formula	space group	case	method	remark	computed minimum direct energy gap [eV]	expt.
SnGeSe$_{2}$	Pmc2$_{1}$	-	GW (G₀W₀@PBE)	-	1.177	-
LiYNCl	R3m	-	r2SCAN	-	3.902	-
CdZnSeTe	Pmm2	+2% biaxial strain in the (001) plane	GW (G₀W₀@PBE)	-	1.465	-
Al$_{4}$Se$_{3}$S	P3m1	-	HSE06	-	3.018	-
ZrOS	P$\bar{4}$m2	P = 15 GPa	GW (G₀W₀@PBE)	-	2.697	-
GeSi2	P-3m1	-1% biaxial strain in the (0001) plane	GFN1-xTB (tight binding)	-	1.162	-
Ge$_{3}$SiO$_{8}$	P2/m	[001] axis strained uniaxially by +0.8%	HSE06@PBE	-	3.657	-
berthierite (FeSb2S4)	Pnma	-1.6% uniaxial strain along [100]	r2SCAN	doubtful	0.997	-
InScO$_{3}$	P3m1	cell parameters taken from LuScO$_{3}$	HSE06	-	3.591	-
HfTiO$_{4}$	Cmmm	-	r2SCAN0	-	4.761	-
Cd$_{5}$S$_{3}$Se$_{2}$	R3m	+1% biaxial strain parallel to (0001)	HSEsol	-	1.594	-
Mg$_{2}$SnSiN$_{4}$	I$\bar{4}$	-	GW (G₀W₀@PBE)	-	3.745	-
Pb$_{2}$AsI	Amm2	-	WC	doubtful: the gap is so narrow that the bands may be crossed or inverted	0.351	-
sinoite (Si$_{2}$N$_{2}$O)	-	[010] axis strained uniaxially by +1.2%	PBE+D3(BJ)	-	4.915	-
BN	P$\bar{6}$m2	P = 8 GPa	GW (G₀W₀@PBE)	-	5.869	BN (hexagonal layered, P63/mmc): smallest direct gap = 6.36 eV (film, 300 K, photocurrent excitation spectroscopy)
rutile TiO$_{2}$	-	-	PBEsol	-	1.863	smallest direct gap = 3.2 eV (rutile)
TiWO$_{5}$	I4mm	-	vdW-DF	-	0.741	-
GaVC2	R3m, no. 160	lattice parameters set to AlVC2 values	PBE	-	1.391	-
zinc-blende ZnS	-	-	HSE06@PBE	-	3.393	band gap = 3.6 eV (sphalerite, at Γ)
Cd$_{2}$ZnS$_{3}$	I$\bar{4}$m2	[100] axis strained uniaxially by +3%	r2SCAN	-	1.710	-
Mg$_{3}$CTe	Pm$\bar{3}$m	-1.6% biaxial strain parallel to (001)	PBEsol+D3(BJ)	-	0.548	-
In3Ga2AlP6	C2	on the lattice of In3Ga2AlAs6	LDA	-	0.387	-
MgH$_{4}$O$_{2}$Cl$_{2}$	C2/m	+1.12% shear, axes [001] and [010]	GW (G₀W₀@PBE)	-	8.454	-
NaAsSe2	R-3m	-	r2SCAN	-	1.517	NaAsSe2 (Pc): band gap = 1.75 eV (powder, optical absorption edge)
moschelite (HgI)	-	P = 1 GPa	PBE0@PBE	-	3.083	-
CdZn$_{2}$O$_{3}$	Cm	[100] axis strained uniaxially by +3%	HSE06@PBE	-	1.732	-
LaYO3	P3m1	-1.2% uniaxial strain along [1-100]	HSE06@PBE	-	6.344	-
AlBN$_{2}$	P$\bar{6}$m2	-	HSEsol	-	3.580	-
Pb$_{2}$P$_{2}$O$_{7}$	P2$_{1}$/c	+1.5% biaxial strain parallel to (001)	PBEsol	-	3.889	-
ZB GaAs	-	-	r2SCAN	-	0.970	band gap = 1.43 eV (zincblende)
rock-salt SnTe	Fm$\bar{3}$m	-	rev-vdW-DF2	-	0.183	band gap = 0.3 eV (NaCl type)
HfZr3O8	P-4m2	-0.8% uniaxial strain along [001]	HSE06@PBE	-	6.139	-